First-principles data

Compound & Symmetry & System & lab value & Functional & Remark & Result \\
\hline
rhombohedral Bi4InK5S9Te & R3m, no. 160 & - & - & r²SCAN+rVV10 & - & formation energy -0.94 eV per atom \\
Hf3Zr2N4 & C2/m & (101) surface & - & r2SCAN & - & work function 2.87 eV \\
tetragonal Bi2Mo3O12 & P-4, no. 81 & - & - & r²SCAN+rVV10 & - & formation energy -1.91 eV per atom \\
hexagonal CGa3Ta2Zr3 & P63/mcm, no. 193 & - & - & r2SCAN & - & net magnetic moment 0.00 μB per atom \\
CoTa3S6 & P6322 & - & - & r2SCAN & - & density 7.60 g/cm³; energy above competing phases -16 meV/atom; cohesive energy 5.80 eV/atom; states at Fermi level 0.32 per eV per atom \\
triclinic InO12Sn3Tl3 & P-1, no. 2 & - & - & HSE06 & - & calculated band gap 1.55 eV \\
monoclinic Al2BaO6Zr & C2/c, no. 15 & - & - & r2SCAN & - & formation energy -3.42 eV per atom \\
orthorhombic BaO3Pt & Pnma, no. 62 & - & - & r2SCAN & - & formation energy -1.74 eV per atom \\
La3YSi4O13 & P-1 & - & - & r2SCAN & - & shear modulus 47 GPa; Young's modulus 122 GPa \\
Nb4Pt4In3Ga & Pmm2 & - & - & r²SCAN+rVV10 & - & density 12.67 g/cm³; energy above competing phases 152 meV/atom; cohesive energy 5.67 eV/atom; states at Fermi level 0.60 per eV per atom \\
tetragonal Ru5Sc4W & P4/m, no. 83 & - & - & r2SCAN & - & formation energy -0.55 eV per atom \\
cubic BaCN2 & Pa-3, no. 205 & - & - & r²SCAN+rVV10 & - & shear modulus 14 GPa; Young's modulus 39 GPa \\
trigonal CuN3S6Ti6 & P-31m, no. 162 & - & - & r2SCAN & - & net magnetic moment 0.00 μB per atom \\
cubic Bi3O6Y & Im-3m, no. 229 & - & - & r2SCAN & - & net magnetic moment 0.00 μB per atom \\
monoclinic Pd4S & C2/m, no. 12 & - & - & r2SCAN & - & volume 15.9 Å³ per atom \\
PoTe2 & Pnnm & - & - & r²SCAN+rVV10 & - & net magnetic moment 0.00 μB per atom \\
trigonal AlLi5Se2Si & P-3m1, no. 164 & neutral vacancy on the selenium sublattice (V_Se), μ_Se at the Se-rich limit & - & r2SCAN & - & formation energy 4.95 eV \\
Mg6ScZr5N12 & P2/c & - & - & r2SCAN & - & density 4.96 g/cm³; energy above competing phases 39 meV/atom; cohesive energy 5.72 eV/atom; states at Fermi level 0.23 per eV per atom \\
tetragonal AlBe2CuTe4 & I-42m, no. 121 & - & - & HSE06+D3 & - & calculated band gap 2.26 eV \\
cubic F8H2KY3 & F-43m, no. 216 & - & - & HSE06 & - & net magnetic moment 0.00 μB per atom \\
AlAsS & Pbam & - & - & r²SCAN+rVV10 & - & shear modulus 17 GPa; Young's modulus 42 GPa \\
1T-NiTe2 & P-3m1 & face: (0 0 1) & - & a learned potential, on slabs that it relaxed and DFT didn't & - & mean surface energy of the equilibrium shape, from slabs that a learned potential relaxed and DFT didn't 0.54 J/m²; share of the equilibrium shape on its main form of face, from slabs that a learned potential relaxed and DFT didn't 31 %; flatness of the equilibrium shape, from slabs that a learned potential relaxed and DFT didn't 1.64; elongation of the equilibrium shape, from slabs that a learned potential relaxed and DFT didn't 1; sphericity of the equilibrium shape, from slabs that a learned potential relaxed and DFT didn't 0.89; share of the equilibrium shape on {001}, from slabs that a learned potential relaxed and DFT didn't 28 % \\
Mg3Co2Sc2O8 & C2/m & ion: Cu, by: interstitial, directions: 1 & - & HSE06 (on a learned potential's structures, which DFT didn't relax again where its forces were small, with any size correction from that potential's own relaxations, and in HSE06's lattice) & here with no correction for the supercell's size & migration barrier for interstitial Cu along the easiest path, by HSE06 5.36 eV \\
monoclinic As2S2Sr3Zn2 & C2/c, no. 15 & - & - & G0W0 from r²SCAN (with r²SCAN's spin-orbit coupling added) & - & calculated least direct gap by G0W0 with spin-orbit coupling 2.82 eV; calculated excess of the least direct gap over the band gap by G0W0 with spin-orbit coupling 0.00 eV \\
PbIn4Te3 & I4/mcm & - & - & r²SCAN+rVV10 & - & volume 30.7 Å³ per atom \\
Eu2Pa2O7 & Fd-3m & - & - & r2SCAN & - & formation energy -3.68 eV per atom \\
cubic C33Si31 & P-43m, no. 215 & - & - & HSE06 & - & density 3.25 g/cm³; energy above competing phases 51 meV/atom \\
orthorhombic MnO2 & Pbca, no. 61 & element: O & - & r2SCAN & - & mean screening shift of O 1s 0.53 eV \\
monoclinic Li3O4Ta & P2/c, no. 13 & - & Li3O4Ta (alloy, Fm-3m): band gap 4.65 eV & r2SCAN & - & calculated band gap 5.13 eV \\
Fe3AlSi2 & P4/mmm & (103) surface, no spin & - & r2SCAN & - & work function 4.84 eV \\
trigonal O13Sr5V3 & P-3, no. 147 & - & - & r²SCAN+U & - & formation energy -3.00 eV per atom \\
monoclinic Cs13Ge16LiMg & P21/c, no. 14 & - & - & r2SCAN & - & formation energy -0.32 eV per atom \\